Simulation summary

## CsAu (space group Pm$\bar{3}$m, no. 221), uniaxially strained by -3.6% along [001]
r²SCAN results
electron effective mass: 0.24 electron masses

## AlSb (space group F$\bar{4}$3m, no. 216)
PET-MAD-S 1.6+D3(BJ) (machine-learned potential) results
mean lattice thermal conductivity at 300 K: 42.64 W/(m K)
mean lattice thermal conductivity at 300 K with a single isotope of each element: 43.59 W/(m K)
measured: thermal conductivity = 0.56 W/(cm K)

## ZrTe (space group P-6m2)
GGA-PBEsol results
remark: without LO-TO splitting
highest zone-center phonon: 211 cm⁻¹

## rock salt TiC (space group Fm$\bar{3}$m, no. 225)
PET-MAD-S 1.6 (machine-learned potential) results
shear modulus (Hill average): 177.7 GPa
Young's modulus (Hill average): 430.1 GPa
elastic constant C11: 500.7 GPa
elastic constant C12: 120.8 GPa
elastic constant C44: 170.0 GPa
Poisson's ratio (Hill average): 0.210
measured: shear modulus = 186 GPa (single crystal, 298 K), Young's modulus = 430 GPa (298 K), C11 = 500 GPa (NaCl structure), C12 = 113 GPa (NaCl structure), C44 = 175 GPa (cubic, single crystal, 298 K), Poisson's ratio = 0.19 (bulk value)

## V$_{2}$AlC (space group P6$_{3}$/mmc, no. 194), lattice parameters set to Ti$_{2}$AlC values
GGA-PBE results
density of states within about 0.2 eV of the Fermi level: 0.707 states/eV per atom

## GaScAl2N4 (space group R-3m)
GGA-PBEsol results
lowest optical phonon at the zone centre (negative if imaginary): 126.8 cm⁻¹
mean electronic relative permittivity: 7.400
long-wavelength refractive index (mean over directions): 2.720
birefringence (extraordinary less ordinary index): -0.050

## AlBN$_{2}$ (space group R3m, no. 160), (0001) biaxial strain, ε = +0.8%
GGA-PBEsol results
strain normal to the (0001) plane: -0.239 %

## B2 NiAl
RPBE results
elastic constant C44: 117.0 GPa
Poisson's ratio (Hill average): 0.301
longitudinal speed of sound in a polycrystal: 6.533 km/s
transverse speed of sound in a polycrystal: 3.486 km/s
elastic Debye temperature: 501.3 K
measured: C44 = 116 GPa, Poisson's ratio = 0.31 (single crystal, aggregate average of measured single-crystal constants)